Calculated properties

S5SeZn6 (Cm), neutral native zinc interstitial, periodic cell with 36 atoms | HSE06 | calculated widest gap near the Fermi level: 1.295 eV | calculated gap between filled and empty levels: 1.284 eV
delafossite silver indium oxide (R-3m), aluminum atom occupying an indium lattice site, 1 of 7 replaced | PBEsol | calculated widest gap near the Fermi level: 0.416 eV | calculated gap between filled and empty levels: 0.416 eV; vs experiment: undoped AgInO2 (R-3m): optical gap 1.9 eV (optical onset)
3R-moly disulfide | vdW-DF | calculated widest gap near the Fermi level: 0.917 eV | calculated gap between filled and empty levels: 0.917 eV
1T-stannic selenide, tellurium atom occupying a selenium lattice site, 1 of 18 replaced | HSE06+D3(BJ) | calculated widest gap near the Fermi level: 1.137 eV | calculated gap between filled and empty levels: 1.137 eV; vs experiment: undoped SnSe2 (P-3m1): band gap 1.2 eV (300 K, optical absorption)
AuGa5Te8 (P-42m) | TASK | calculated widest gap near the Fermi level: 0.900 eV | calculated gap between filled and empty levels: 0.900 eV
Al3GaInSb5 (R3m), germanium atom occupying an antimony lattice site (site 3 of 5), 1 of 20 replaced | HSE06 | calculated widest gap near the Fermi level: 0.846 eV | calculated gap between filled and empty levels: 0.000 eV
Al3As2InP2 (P-4m2), silicon atom occupying an aluminum lattice site (next to 2 As and 2 P), 1 of 12 replaced | HSE06 (remark: doubtful: differences from other cells or methods may come from unequal k-meshes, smearings or other settings) | calculated widest gap near the Fermi level: 1.539 eV
AgCd2GaS2Se2 (Pm), neutral Cd vacancy (site 2 of 2), 32-atom cell | HSE06 | calculated widest gap near the Fermi level: 0.569 eV | calculated gap between filled and empty levels: 0.123 eV
S3Tl2Zr (P21/m), neutral sulfur vacancy (3-fold site), periodic cell with 24 atoms | HSE06 | calculated widest gap near the Fermi level: 1.058 eV | calculated gap between filled and empty levels: 0.133 eV
Bi2Se3O10 (C2/c), P substituting for O (site 4 of 5), 1 in 20 | N12 (remark: doubtful) | calculated widest gap near the Fermi level: 1.259 eV
Br6LaNaSr (P3), neutral native lanthanum interstitial, periodic cell with 27 atoms | HSE06 | calculated widest gap near the Fermi level: 3.872 eV | calculated gap between filled and empty levels: 0.311 eV | net spin moment of the cell: 3 μB | largest spin moment on one atom: 0.743 μB
Ge2O5Sr (P-1) | HSE06 | calculated widest gap near the Fermi level: 4.341 eV | calculated gap between filled and empty levels: 4.341 eV